Calculated properties

[WC] Li4Zn4PN3 (P-43m): V/N = 11.0 Å³/atom
[optB88-vdW] NiAs-type IrSn, +0.8% isotropic strain within the (0001) plane: calculated electronic band gap = 0.00 eV
[PBEsol] rock-salt TiN (Fm-3m), +1.2% uniaxial strain along [001]: V/N = 9.4 Å³/atom [expt.: unstrained TiN (Fm-3m): volume = 9.51 Å³/atom (diffraction)]
[PBE0@PBE] ZrPtGe (F-43m, no. 216), +1% isotropic strain within the (111) plane: calculated electronic band gap = 1.93 eV